AM05+U gives NaLaZrTiO6 (No. 10) (remark: doubtful: it includes the strain energy of another functional's geometry) an energy of mixing from NaLaTi2O6 and NaLaZr2O6 in the Cmmm structure of 9.007 meV/atom.
DFT (PBEsol) gives a (001)-oriented surface of Si (No. 12) (17.3 Å film, hydrogen-capped) a distance between the film's outermost nuclei other than H of 16.42 Å and a shortest distance between two atoms other than H of 2.317 Å.
DFT (LDA) gives a Si(Al) center (site 2 of 5) in Co2NiCu2Al5 (No. 99) (20% Si) a density of states within about 0.4 eV of the Fermi level of 0.408 states/eV per atom, a spin polarisation near the Fermi level of -1.60 %, a net spin moment of the cell of 0.529 μB and a largest spin moment on one atom of 0.370 μB.
DFT (r2SCAN) predicts that an O(N) center (next to 3 Si) in ordered Sn1.5Si1.5N4 (No. 174) (1 in 16) (remark: doubtful) has a net spin moment of the cell of 0.184 μB and a largest spin moment on one atom of 0.009 μB.
MACE-MPA-0 (machine-learned potential) predicts that ordered Cd0.6Zn0.4Te (No. 44) has a formation energy of -0.49 eV/atom.
MACE-MPA-0 (machine-learned potential) gives the (11-20) surface of InGaSbAs (P3m1) (8.5 Å film) a surface energy of 0.27 J/m2.
DFT (PBE) gives Ge2Sn4S3Se3 (No. 10) a computed band gap of 0.00 eV.
DFT (PBE) gives a (110)-oriented surface of monoclinic CoGe (7.1 Å film) a density of states within about 0.2 eV of the Fermi level of 0.767 states/eV per atom.
DFT (PBEsol) gives a N(O) center (site 3 of 5) in TiO2 (No. 5) (1 in 16) a substitution energy of 5.43 eV.
DFT (PBE) predicts that the (111) surface of vacancy-ordered double perovskite Cs2SnCl6 (Fm-3m) (18.6 Å film) has a computed band gap of 2.73 eV. Experimentally, bulk Cs2SnCl6 (Fm-3m) has an optical gap of 4.89 eV (powder, diffuse reflectance).
HSE06@PBE gives a two-dimensional crystal of ordered In0.5Ga0.5S (No. 164) (3 layers) a computed band gap of 2.12 eV.
DFT (PBE) predicts that rhombohedral BiFeO3 has a lattice constant a of 5.619 Å and a lattice constant c of 14.01 Å. As measured, it has a = 5.571, c = 13.858 Å (rhombohedrally distorted perovskite, single crystal, hexagonal setting, single-crystal diffraction).
DFT (PBEsol) gives a V(Ca)[0] center in calcite CaCO3 (No. 167) (40-atom cell) a mean outward shift of the defect site's first shell of neighbours of 0.153 Å and a largest shift of a host atom of 0.185 Å.
DFT (LDA) gives a Sb(Te) center in NbWS3Te (No. 156) (under +0.8% of biaxial strain in the (0001) plane (on the ordered crystal's own axes), 1 in 4) (remark: doubtful: it includes the strain energy of another functional's geometry) a substitution energy of 1.11 eV.
DFT (r2SCAN) predicts that the (110) surface of Ge (Ia-3) (4.9 Å film, hydrogen-capped) has an electron affinity of 3.30 eV.
DFT (r2SCAN) gives Sr2NbTiO6 (No. 123) a density of states within about 0.4 eV of the Fermi level of 0.213 states/eV per atom.
DFT (PBEsol) predicts that K3NaTeSeO6 (No. 143) has an electron effective mass of 1.33 m_e.
DFT (PBEsol) predicts that a Sr(i)[0] center in LiSrN (No. 131) (24-atom cell) (remark: doubtful) has a net spin moment of the cell of 0.236 μB and a largest spin moment on one atom of 0.008 μB.
PET-MAD-S 1.6+D3(BJ) (machine-learned potential) gives a (010)-oriented surface of YSc2InN4 (No. 12) (4.9 Å film) a surface energy of 2.95 J/m2.
WC gives Na4Fe3ZnAs4 (No. 25) a density of states within about 0.4 eV of the Fermi level of 0.645 states/eV per atom, a spin polarisation near the Fermi level of -29.89 % and a largest spin moment on one atom of 2.425 μB.
DFT (r2SCAN) predicts that N substituting for C (site 3 of 3) in NbTi3C4 (Pmmm) (1 in 16) has a density of states within about 0.4 eV of the Fermi level of 0.256 states/eV per atom.
DFT (LDA) predicts that InGa3Te2Se2 (P3m1) has a computed widest gap near the Fermi level of 0.414 eV and a computed gap between filled and empty levels of 0.414 eV.
DFT (r2SCAN) predicts that InAl2Sb3 (No. 119) has a formation energy of -0.24 eV/atom.
DFT (PBE) gives a (010)-oriented surface of CuAl7 (No. 65) (5.8 Å film) a surface energy of 0.93 J/m2.
DFT (r2SCAN) gives a V(Si)[0] center (site 6 of 7) in SnGe4Si7 (No. 1) (24-atom cell) a mean outward shift of the defect site's first shell of neighbours of -0.438 Å and a largest shift of a host atom of 1.852 Å.
PBE+D3(BJ) predicts that NbWS2Se2 (No. 187) has a lattice constant a of 3.274 Å and a lattice constant c of 12.39 Å.
DFT (PBE) predicts that a (11-20)-oriented surface of wurtzite InSb (No. 186) (4.7 Å film) has an ionization potential of 4.99 eV. Experiment gives InSb (F-43m) an ionisation energy of 4.8 eV (photoemission threshold).
HSE06@PBE predicts that a V(Se)[0] center (site 4 of 4) in ordered In0.25Ga0.75Se (No. 156) (32-atom cell) (remark: doubtful) has a computed widest gap near the Fermi level of 0.616 eV.
rev-vdW-DF2 predicts that InPb (No. 119) has a density of states within about 0.4 eV of the Fermi level of 0.552 states/eV per atom.
DFT (PBEsol) gives a P(Ga)[0] center in ordered Ga0.5Al0.5P (No. 156) (36-atom cell) a mean outward shift of the defect site's first shell of neighbours of 0.026 Å and a largest shift of a host atom of 0.032 Å.
DFT (PBE) predicts that a (11-20)-oriented surface of WC-type NbN (7.4 Å film) has a surface energy of 2.85 J/m2.
DFT (PBE) gives Pd4S (No. 114) a density of states within about 0.4 eV of the Fermi level of 0.578 states/eV per atom.